formula & space group & case & theory & remark & result & measured \\
\hline
Ir$_2$Si & Fm-3m, No. 225 & - & DFT-r2SCAN & - & mean NN distance 2.433 angstrom; lattice parameter along the a axis 5.620 angstrom; average distance from the Ir site to its 10 nearest neighbors 2.659 angstrom & - \\
CrCoPt$_2$ & P4/mmm, No. 123 & +4.5% biaxial (001) strain at constant perpendicular cell length & DFT-HSE06 & doubtful: the cells may be in different spin or electronic states, so their differences needn't come from the stated change & magnetic moment per atom 1.54 μB/atom & - \\
ZrIrCuAl & P4$_2$/mmc, No. 131 & - & WC & - & density of states within about 0.4 eV of the Fermi energy 0.472 states/eV per atom & - \\
BaAl$_2$TiO$_6$ & P4/mmm, No. 123 & cell parameters taken from BaAl$_2$HfO$_6$ & DFT-PBEsol & - & hole effective mass (harmonic mean over directions) 1.735 m_e & - \\
MgCd$_4$Zn$_2$Te$_7$ & Imm2, No. 44 & +1% uniaxial strain parallel to [100] & DFT-r2SCAN & - & maximum distance from Zn to its first-shell neighbors 2.691 angstrom; ⟨ε$_⊥$⟩ -0.315 % & - \\
wurtzite GaAs & - & -1.5% biaxial strain parallel to (11-20) & bond-order (force field) & - & average volume per atom 22.3 Å^3/atom & unstrained GaAs (F-43m): volume 22.59 Å³/atom (diffraction) \\
TiSn$_2$O$_6$ & P312, No. 149 & - & rigid-ion Morse (force field) & doubtful: a label or description may not fit the structure that was computed & energy per atom referenced to the P-31m-ordered phase with 67% unlike pairs -65.14 meV atom⁻¹ & - \\
HfSSe & C2/m & - & rev-vdW-DF2 & - & average volume per atom 23.5 Å^3/atom & - \\
chalcopyrite AgAlS$_2$ & - & under +1.5% shear between [110] and [001] & DFT-HSE06 & - & calculated minimum direct band gap 3.180 eV; strain energy per atom -0.102 meV atom⁻¹; τ$_{shear}$ 0.419 GPa & unstrained AgAlS2 (chalcopyrite, I-42d): band gap 3.13 eV \\
ScNbNi$_4$Al$_2$ & P-6m2, No. 187 & - & DFT-HSE06 & - & density of states within about 0.2 eV of the Fermi energy 0.600 states/eV per atom; modulus of rigidity (Hill average) 53.53 GPa; E$_{VRH}$ 143.9 GPa; elastic modulus C$_{11}$ 247.3 GPa; elastic modulus C$_{12}$ 120.9 GPa; elastic modulus C$_{13}$ 105.5 GPa & - \\
Na$_5$H$_4$F & R-3m, No. 166 & -1% biaxial strain parallel to (0001) & PET-MAD-S 1.6 (machine-learned potential) & - & strain energy per atom 0.523 meV atom⁻¹; ⟨σ$_∥$⟩ (tension positive) -0.645 GPa & - \\
MgCdCo$_2$Ni$_2$In$_2$ & P-4m2, No. 115 & - & DFT (LDA) & doubtful & average volume per atom 13.7 Å^3/atom & - \\